Task: estimate the PET-MAD-S 1.6 (machine-learned potential) result for CsTlPtCl3Br3 [R3m].
Answer: elastic constant C44 4.68 GPa

Task: estimate the MACE-MPA-0 (machine-learned potential) result for Li2Pd3SN8 [R-3m].
Answer: elastic constant C44 35.93 GPa

Q: What does PET-OMat-S (machine-learned potential) give for ordered AlP0.2As0.8 [R3m]?
A: The elastic constant C44 is 36.32 GPa, the Poisson's ratio (Hill average) is 0.256, the Vickers hardness (empirical estimate) is 6.177 GPa, the longitudinal speed of sound in a polycrystal is 6.092 km/s, the transverse speed of sound in a polycrystal is 3.487 km/s and the elastic Debye temperature is 405.7 K.

Task: estimate the PET-OMat-S (machine-learned potential) result for CrTiTaN3 [P3m1].
Answer: elastic constant C44 143.5 GPa, Poisson's ratio (Hill average) 0.306, longitudinal speed of sound in a polycrystal 6.643 km/s, transverse speed of sound in a polycrystal 3.509 km/s and elastic Debye temperature 547.6 K

Task: estimate the PET-OMAD-S (machine-learned potential) result for InGaPSb [P3m1].
Answer: elastic constant C44 22.40 GPa

Q: What does LDA give for B2 RuGa?
A: The elastic constant C44 is 127.5 GPa, the Poisson's ratio (Hill average) is 0.310, the longitudinal speed of sound in a polycrystal is 5.985 km/s, the transverse speed of sound in a polycrystal is 3.139 km/s and the elastic Debye temperature is 443.6 K.

Task: estimate the rigid-ion Morse (force field) result for ordered Sn0.5Si0.5O2 [R-3m].
Answer: elastic constant C44 18.02 GPa, Poisson's ratio (Hill average) 0.368, longitudinal speed of sound in a polycrystal 6.976 km/s, transverse speed of sound in a polycrystal 3.186 km/s and elastic Debye temperature 379.9 K

Q: What does PET-OMat-S (machine-learned potential) give for In3Ga3P4Sb2 [P3m1]?
A: The elastic constant C44 is 24.41 GPa.

Q: What does PET-OMat-S (machine-learned potential) give for Al3N2P [P3m1]?
A: The elastic constant C44 is 69.91 GPa, the Poisson's ratio (Hill average) is 0.255, the Vickers hardness (empirical estimate) is 11.36 GPa, the longitudinal speed of sound in a polycrystal is 8.908 km/s, the transverse speed of sound in a polycrystal is 5.109 km/s and the elastic Debye temperature is 710.8 K.

Q: What does PBEsol give for Mo [Im-3m]?
A: The elastic constant C44 is 107.8 GPa, the Poisson's ratio (Hill average) is 0.303, the longitudinal speed of sound in a polycrystal is 6.539 km/s, the transverse speed of sound in a polycrystal is 3.476 km/s and the elastic Debye temperature is 465.4 K.
In experiments on Mo (Im-3m), the C44 is 110 GPa (bcc), the Poisson's ratio is 0.293 (fiber), the longitudinal speed of sound is 6.25 km/s (polycrystal, 295 K), the transverse speed of sound is 3350 m/s (bcc) and the Debye temperature is 380 K (approximate value).

Task: estimate the GFN1-xTB (tight binding) result for SnSi5 [P3m1].
Answer: elastic constant C44 30.31 GPa, Poisson's ratio (Hill average) 0.301, Vickers hardness (empirical estimate) 5.262 GPa, longitudinal speed of sound in a polycrystal 6.322 km/s, transverse speed of sound in a polycrystal 3.372 km/s and elastic Debye temperature 392.1 K

Q: What does MACE-MPA-0 (machine-learned potential) give for Li2Pd3SSe8 [R-3m]?
A: The elastic constant C44 is 6.29 GPa.

Task: estimate the MACE-MPA-0 (machine-learned potential) result for CsGaRe2O6 [P4/mmm].
Answer: elastic constant C44 46.49 GPa

Q: What does PBEsol give for face-centered cubic Au?
A: The elastic constant C44 is 35.17 GPa.
Experiment gives it a C44 of 40 GPa (single crystal).

Task: estimate the SevenNet-l3i5 (machine-learned potential) result for Y2TiAlO6 [P4/mmm].
Answer: elastic constant C44 60.23 GPa, Poisson's ratio (Hill average) 0.334, longitudinal speed of sound in a polycrystal 7.618 km/s, transverse speed of sound in a polycrystal 3.803 km/s and elastic Debye temperature 571.0 K

Task: estimate the PET-OMAD-S (machine-learned potential) result for In5N2P2As [I-4m2].
Answer: elastic constant C44 38.98 GPa